First-principles data

compound & symmetry & theory & remark & result & expt. \\
\hline
Al2Pt2Rh & P-3m1 & r2SCAN meta-GGA & - & volume per atom 15.0 Å^3/atom & - \\
Zn2MgO3 & Immm & LAK & doubtful: it includes the strain energy of another functional's geometry & energy relative to the Imm2 phase 70.64 meV per atom & - \\
wurtzite CdTe & - & AM05 & - & volume per atom 34.5 Å^3/atom & CdTe (F-43m): volume = 34.01 Å³/atom (diffraction) \\
MoNb3Si2Ge2 & Pmm2 & r2SCAN meta-GGA & doubtful: it relaxed to a cell whose proportions differ from the given one's by over 8% & heat of formation -0.23 eV/atom & - \\